Simulation summary

Crystal & Symmetry & System & measured & Functional & Remark & Result \\
\hline
Sr2TiMnO6 & Fm-3m & +2.4% biaxial strain in the (001) plane, other dimensions held & - & LDA & - & average nearest-neighbor distance ⟨d$_{NN}$⟩ 2.061 Å; shortest center-to-vertex distance in the Ti coordination polyhedron 1.926 Å; maximum first-shell Ti–neighbour separation r$_{max}$ 1.977 Å \\
Fe2 Ni1 Pt1 & Pmmm & - & - & PBEsol & - & magnetic moment per atom 1.62 μ_B/atom \\
zirconium(IV) sulfide & - & free-standing 2D crystal, biaxial strain ε$_∥$ = -1.5% & - & PBE & - & strain energy per atom 6.863 meV/atom; average in-plane stress (tensile positive) -1.845 N/m \\
Al1 Co1 Cu2 & Immm & +1.5% (001) biaxial strain & - & PBEsol & - & lattice parameter along the a axis 2.827 Å; lattice parameter b 4.052 Å; cell parameter along the c axis 8.220 Å; mass density 7.515 g/cm3; average nearest-neighbor distance ⟨d$_{NN}$⟩ 2.470 Å; shortest center-to-vertex distance in the Cu coordination polyhedron 2.470 Å \\
Fe1 Mn1 Pt6 & P4/mmm & - & - & revTPSS & - & mean density of states in a window of roughly ±0.2 eV centred on E$_F$ 0.755 states/eV per atom; spin polarization ratio near the Fermi energy 4.87 %; largest on-site spin moment 3.851 μB \\
Ga2PAs & Cm & - & - & PBE+D3(BJ) & - & orientationally averaged effective hole mass (harmonic average) 0.152 m₀ \\
GeSi3C4 & Cm & - & - & HSE06@PBE & - & theoretical direct band gap 3.779 eV \\
t-hafnium dioxide & - & -1% (001) biaxial strain & unstrained HfO2 (P21/c): volume 11.53 Å³/atom (diffraction) & PET-MAD-S 1.6+D3(BJ) (machine-learned potential) & - & atomic volume 10.9 Å^3/atom \\
Co5 Li2 O14 Si4 & P$\bar{1}$ & - & - & PBE+U & - & largest on-site spin moment 2.740 μB \\
Co10 Fe2 Mn2 Ni1 Pd1 & I4/mmm & +1% (001) biaxial strain & - & MACE-MPA-0 (machine-learned potential) & - & strain energy per atom 0.823 meV/atom; mean biaxial stress (tension positive) 1.089 GPa \\
silver plumbite & C2/c & -4.5% biaxial strain parallel to (001), zero out-of-plane strain & - & GLLB-SC & - & average electron effective mass 0.51 m₀ \\
Co2 Pt2 Ru1 Si10 & I4mm & under 12 GPa & - & revTPSS & - & mean density of states in a window of roughly ±0.4 eV centred on E$_F$ 0.270 states/eV per atom \\
Nb2 O9 Pb3 Sr1 & P$\bar{3}$m1 & - & - & PBEsol & - & theoretical direct band gap 2.607 eV \\
yttrium platinum antimonide & F$\bar{4}$3m & +2% biaxial strain parallel to (001), zero out-of-plane strain & - & PBEsol & - & average nearest-neighbor distance ⟨d$_{NN}$⟩ 2.865 Å; shortest center-to-vertex distance in the Sb coordination polyhedron 2.865 Å; maximum first-shell Sb–neighbour separation r$_{max}$ 2.865 Å \\
P1 Pb4 & I4/mmm & - & - & rSCAN & - & mean density of states in a window of roughly ±0.2 eV centred on E$_F$ 0.407 states/eV per atom \\
Cd1 K2 O6 Se2 & R$\bar{3}$m & - & volume 16.14 Å³/atom (298 K, diffraction) & LDA & - & atomic volume 15.3 Å^3/atom \\
Ta2 Ti1 W3 & P2/m & - & - & r²SCAN & - & atomic volume 16.6 Å^3/atom \\
iridium dioxide & P4$_2$/mnm & +2% [001] uniaxial strain & unstrained IrO2 (rutile, P42/mnm): a = 4.49, c = 3.14 Å; unstrained IrO2 (tetragonal, P42/mnm): density 11.7 g/cm³ (298 K) & r²SCAN & - & lattice parameter along the a axis 4.459 Å; cell parameter along the c axis 3.225 Å; mass density 11.61 g/cm3; average nearest-neighbor distance ⟨d$_{NN}$⟩ 1.958 Å; shortest center-to-vertex distance in the Ir coordination polyhedron 1.958 Å; maximum first-shell Ir–neighbour separation r$_{max}$ 2.007 Å \\
Hf1 O8 Si1 Zr2 & Cmmm & - & - & PBE0 & - & theoretical band-gap energy 4.85 eV \\
Pt1 S1 Se1 & - & free-standing 2D crystal & - & GFN1-xTB (tight binding) & without LO-TO splitting & maximum zone-center phonon frequency (no LO-TO splitting) 298 cm⁻¹ \\
Ga5AlP3As3 & Cm & - & - & LDA & - & orientationally averaged effective hole mass (harmonic average) 0.154 m₀ \\
In3GaSe4 & I-42m & on the lattice of In3GaTe4 & - & PBEsol & - & lowest zone-centre optic mode frequency (negative when imaginary) -40.18 cm⁻¹ \\
AuSn2 & Fm-3m & - & AuSn2 (Pbca): volume 23.72 Å³/atom (diffraction) & PBEsol & - & atomic volume 24.8 Å^3/atom \\
Mo2 W3 & C2/m & - & - & PBEsol & - & mean density of states in a window of roughly ±0.2 eV centred on E$_F$ 0.531 states/eV per atom \\
Al1 Ga1 N1 Sb1 & P3m1 & - & - & PBEsol & - & mass density 5.386 g/cm3; average nearest-neighbor distance ⟨d$_{NN}$⟩ 2.108 Å; lattice parameter along the a axis 3.135 Å; cell parameter along the c axis 8.421 Å; ⟨d$_{NN}$⟩ (Sb site, 4-fold coordination) 3.028 Å \\
Si3 W2 Zr3 & P6$_3$/mcm & - & - & MACE-MPA-0 (machine-learned potential) & - & E$_f$ -0.64 eV atom⁻¹ \\
WC-type niobium mononitride & P$\bar{6}$m2 & - & - & PBEsol & - & Fermi-level density of states 0.114 states/eV per atom \\
Al2 O6 Sr1 Zr1 & P4/mmm & under 8 GPa & - & HSE06@PBE & - & theoretical direct band gap 4.349 eV \\
Al3 O6 Sc1 & Cm & - & - & r²SCAN & - & lattice parameter along the a axis 12.17 Å; lattice parameter b 3.017 Å; cell parameter along the c axis 5.755 Å; mass density 3.580 g/cm3; average nearest-neighbor distance ⟨d$_{NN}$⟩ 1.808 Å; β (conventional cell) 103.0 degrees \\
O2 Sn1 Zn1 & P4mm & - & - & RPBE & doubtful & orientationally averaged effective hole mass (harmonic average) 1.098 m₀ \\
magnesium hafnate & R32 & - & - & PBEsol & doubtful & orientationally averaged effective hole mass (harmonic average) 1.110 m₀ \\
Co2 S2 Tl1 & I4/mmm & - & ordered moment 0.82 μB (for Co, saturated moment per Co) & PBEsol & - & mean density of states in a window of roughly ±0.2 eV centred on E$_F$ 0.646 states/eV per atom; spin polarization ratio near the Fermi energy 26.33 %; largest on-site spin moment 0.751 μB \\